- hexagonal MnCoGe in P63/mmc, No. 194: DFT-PBEsol cell volume per atom 11.7 A^3/atom
- rhombohedral caesium calcium iodide (CsCaI3) in R-3c, No. 167: DFT-PBEsol cell volume per atom 44.3 A^3/atom
- orthorhombic SrMgSn in Pnma, No. 62: DFT-r2SCAN cell volume per atom 29.5 A^3/atom; vs observed: volume 29.35 Å³/atom (diffraction)
- monoclinic ordered Ga2Si0.75Ge0.25O in C2, No. 5: DFT-PBEsol cell volume per atom 16.6 A^3/atom
- Al2GeO5 in Cmcm: MACE-MPA-0 (machine-learned potential) cell volume per atom 10.2 A^3/atom
- tetragonal BaPtZn3 in I4mm, No. 107: PET-OMAD-S (machine-learned potential) cell volume per atom 20.7 A^3/atom
- NiCu5Al6 in Cmmm: DFT-r2SCAN cell volume per atom 12.7 A^3/atom
- orthorhombic HfScGe2Sb2 in Imma, No. 74: PET-OMAD-S (machine-learned potential) cell volume per atom 20.5 A^3/atom
- monoclinic GeBiSbTe4 in P21/m, No. 11: r²SCAN+rVV10 cell volume per atom 32.0 A^3/atom
- tetragonal PdCu6 in P4/mmm, No. 123: DFT-PBEsol cell volume per atom 12.7 A^3/atom
- tetragonal LaAu2ZnAl in I-4m2, No. 119: DFT-PBEsol cell volume per atom 20.5 A^3/atom
- SrIrZn2 in R-3m: DFT-r2SCAN cell volume per atom 21.6 A^3/atom
- Hg3Zn2Te5 in C2: DFT-r2SCAN cell volume per atom 32.5 A^3/atom
- rhombohedral Al9NiPt5 in R3, No. 146: DFT-HSE06 cell volume per atom 15.6 A^3/atom
- orthorhombic Sc4AlBiN2 in Amm2, No. 38: DFT-PBEsol cell volume per atom 16.6 A^3/atom
- A15 V3Co: MACE-MPA-0 (machine-learned potential) cell volume per atom 12.4 A^3/atom
- tetragonal TiPdNiAu in I-4m2, No. 119: r²SCAN+rVV10 cell volume per atom 14.2 A^3/atom
- tetragonal Sr3Cd4La in P4/mmm, No. 123: DFT-r2SCAN cell volume per atom 32.2 A^3/atom
- Hf6FeAs2 in P-62m: DFT-PBEsol cell volume per atom 18.2 A^3/atom
- monoclinic ordered TlBr0.8I0.2 in C2/m, No. 12: MACE-MPA-0 (machine-learned potential) cell volume per atom 40.1 A^3/atom
- monoclinic fergusonite lutetium orthoniobate: DFT-PBEsol cell volume per atom 11.7 A^3/atom
- Mg3CdGe2 in Pn-3m: PET-OMat-S (machine-learned potential) cell volume per atom 22.6 A^3/atom
- Ir4Bi3SbSe4 in R3: DFT-HSE06 cell volume per atom 20.6 A^3/atom
- monoclinic ordered Zn1.5Cd0.5TaN3 in C2, No. 5: PET-OMAD-S (machine-learned potential) cell volume per atom 11.9 A^3/atom
- TiCu2 in P6/mmm: PET-OMat-S (machine-learned potential) cell volume per atom 13.2 A^3/atom
- monoclinic MgAg8In2 in C2/m, No. 12: DFT-r2SCAN cell volume per atom 18.2 A^3/atom
- orthorhombic NdPdGe2 in Cmcm, No. 63: DFT-PBEsol cell volume per atom 20.0 A^3/atom
- rock-salt YBi in Fm-3m: PET-OMat-S (machine-learned potential) cell volume per atom 31.9 A^3/atom
- tetragonal MnCu2Ga3 in P4/mmm, No. 123: DFT-r2SCAN (remark: doubtful) cell volume per atom 13.5 A^3/atom
- Pb2CdSeTe2 in P3m1: DFT-PBEsol cell volume per atom 29.4 A^3/atom
- hexagonal Gd3Ag3SiGe2 in P-6, No. 174: DFT-r2SCAN cell volume per atom 20.9 A^3/atom
- monoclinic LaRhSi2 in P21/m, No. 11: DFT-PBEsol cell volume per atom 18.7 A^3/atom